Calculated properties

## Pb2CrWO6 (Fm-3m), uniaxial [110] strain of +1.6%
DFT-HSE06 results
total magnetic moment per atom: 0.20 μB per atom

## W3Mo3Ni2 (P4mm), sheared by +4.5% between the [001] and [110] axes
EAM (force field) results
elastic strain energy: 7.188 meV/atom
stress in shear: 3.256 GPa

## Rb2K2HgP2 (R-3m)
DFT-PBEsol results
volume: 36.9 A^3/atom

## Co2AgCu (Cm)
DFT-HSE06 results
calculated bandgap energy: 0.00 eV

## cesium lead tribromide (CsPbBr3) (R-3c)
DFT-PBEsol results
volume: 39.4 A^3/atom
lab value: CsPbBr3 (Pnma): volume 39.66 Å³/atom (293 K, diffraction)

## AgLi8 (I4/mmm)
PET-OMat-S (machine-learned potential) results
remark: without LO-TO splitting
highest optical phonon frequency at Γ: 335 cm^-1

## RbNiO6I (P312), 1.5 GPa
DFT-PBEsol results
median optical transition energy E_med: 3.595 eV

## Ta2AlC MAX phase
optB86b-vdW results
calculated bandgap energy: 0.00 eV
lab value: band gap 0 eV (211 MAX phase, a metal, no gap)